{"compound": "GaN", "method": "GFN1-xTB (tight binding)", "K0 [GPa]": 98, "expt.": "bulk modulus 194 GPa (hexagonal, Voigt average of measured single-crystal stiffnesses)"}
{"compound": "C40 CrSi₂", "method": "r2SCAN+rVV10", "K0 [GPa]": 222, "expt.": "bulk modulus 172 GPa (single crystal)"}
{"compound": "TiZrC2", "space_group": "P4/mmm", "method": "GGA-PBE", "K0 [GPa]": 228}
{"compound": "AlInCu₂O₄", "space_group": "P3̄m1, No. 164", "method": "SevenNet-l3i5 (machine-learned potential)", "K0 [GPa]": 148}
{"compound": "AlPtW₆", "space_group": "Pm3̄, No. 200", "method": "PET-OMat-S (machine-learned potential)", "K0 [GPa]": 254}
{"compound": "ordered HgS₀.₅Se₀.₅", "space_group": "P4̄m2, No. 115", "system": "cell parameters taken from Cd₂SSe", "method": "GGA-PBEsol", "K0 [GPa]": 64}
{"compound": "CuGaBS4", "space_group": "I-4", "method": "MACE-MPA-0 (machine-learned potential)", "K0 [GPa]": 50}
{"compound": "ordered K₀.₅Na₀.₅I", "space_group": "R3̄m, No. 166", "method": "PET-MAD-S 1.6 (machine-learned potential)", "K0 [GPa]": 15}
{"compound": "Zr₃Ce", "space_group": "Pm3̄m, No. 221", "method": "GGA-PBE", "K0 [GPa]": 74}
{"compound": "In₄Te₂SeS", "space_group": "P3m1, No. 156", "system": "ordering with P3m1 symmetry, 12% of pairs unlike", "method": "PET-OMAD-S+D3(BJ) (machine-learned potential)", "K0 [GPa]": 33}
{"compound": "BiRbO₃", "space_group": "Pm3̄m, No. 221", "method": "GGA-PBEsol", "K0 [GPa]": 93}
{"compound": "TiSiO4", "space_group": "Cmmm", "method": "SCAN", "K0 [GPa]": 268}
{"compound": "zinc-blende MgSe", "space_group": "F-43m", "method": "GGA-PBE", "K0 [GPa]": 45, "expt.": "MgSe (Fm-3m): bulk modulus 62.8 GPa (powder, energy-dispersive X-ray diffraction under pressure)"}
{"compound": "inverse perovskite PbCa₃O", "method": "PBE+D3", "K0 [GPa]": 54}
{"compound": "RuHfN₂", "space_group": "P3̄m1, No. 164", "method": "PET-OMat-S (machine-learned potential)", "K0 [GPa]": 233}
{"compound": "SnAs", "space_group": "Fm3̄m, No. 225", "system": "cell parameters taken from SnSb", "method": "r²SCAN", "K0 [GPa]": 24}
{"compound": "MoNb₂O₆", "space_group": "P4₂/mnm, No. 136", "method": "PET-OMat-S (machine-learned potential)", "remark": "doubtful: it relaxed to a cell whose proportions differ from the given one's by over 8%", "K0 [GPa]": 189}
{"compound": "Ni₅PtMn₂", "space_group": "P4/mmm, No. 123", "method": "SevenNet-l3i5 (machine-learned potential)", "K0 [GPa]": 176}
{"compound": "TiTaVSi6", "space_group": "P2", "method": "PET-MAD-S 1.6 (machine-learned potential)", "K0 [GPa]": 158}
{"compound": "Tl₂Zr₃Mg₃", "space_group": "Amm2, No. 38", "method": "MACE-MPA-0 (machine-learned potential)", "K0 [GPa]": 61}
{"compound": "SnMgHgSe₂S₂", "space_group": "C2, No. 5", "method": "PET-OMAD-S (machine-learned potential)", "K0 [GPa]": 26}
{"compound": "InY₃N₄", "space_group": "Pm3̄m, No. 221", "method": "r²SCAN", "K0 [GPa]": 167}
{"compound": "Hf₂SrBaO₆", "space_group": "Fm3̄m, No. 225", "method": "WC", "K0 [GPa]": 176}
{"compound": "LiOH", "space_group": "P4/nmm, No. 129", "method": "MACE-MPA-0+D3(BJ) (machine-learned potential)", "K0 [GPa]": 31, "expt.": "bulk modulus 11.4 GPa (neutron powder diffraction)"}
{"compound": "W₃Fe₅", "space_group": "Im3̄m, No. 229", "method": "PET-OMat-S (machine-learned potential)", "K0 [GPa]": 213}
{"compound": "Ti", "space_group": "Fm-3m", "method": "GGA-PBE", "K0 [GPa]": 111, "expt.": "Ti (P63/mmc): bulk modulus 106.4 GPa (polycrystal, 293 K, resonant ultrasound spectroscopy)"}
{"compound": "RbScSiO4", "space_group": "P63", "method": "MACE-MPA-0 (machine-learned potential)", "K0 [GPa]": 38}
{"compound": "CsGeClI2", "space_group": "Pmmm", "method": "GGA-PBE", "K0 [GPa]": 18}
{"compound": "Al₂Co₃Mn₃N₂", "space_group": "Pmmm, No. 47", "method": "MACE-MPA-0 (machine-learned potential)", "K0 [GPa]": 185}
{"compound": "WNbMo2", "space_group": "Imm2", "method": "PET-OMat-S (machine-learned potential)", "K0 [GPa]": 243}
{"compound": "hexagonal ZnTe", "space_group": "P6₃mc, No. 186", "method": "PBEsol+D3", "K0 [GPa]": 59, "expt.": "ZnTe (F-43m): bulk modulus 50 GPa"}
{"compound": "Sn3S2Se", "space_group": "P-3m1", "method": "GGA-PBEsol", "K0 [GPa]": 58}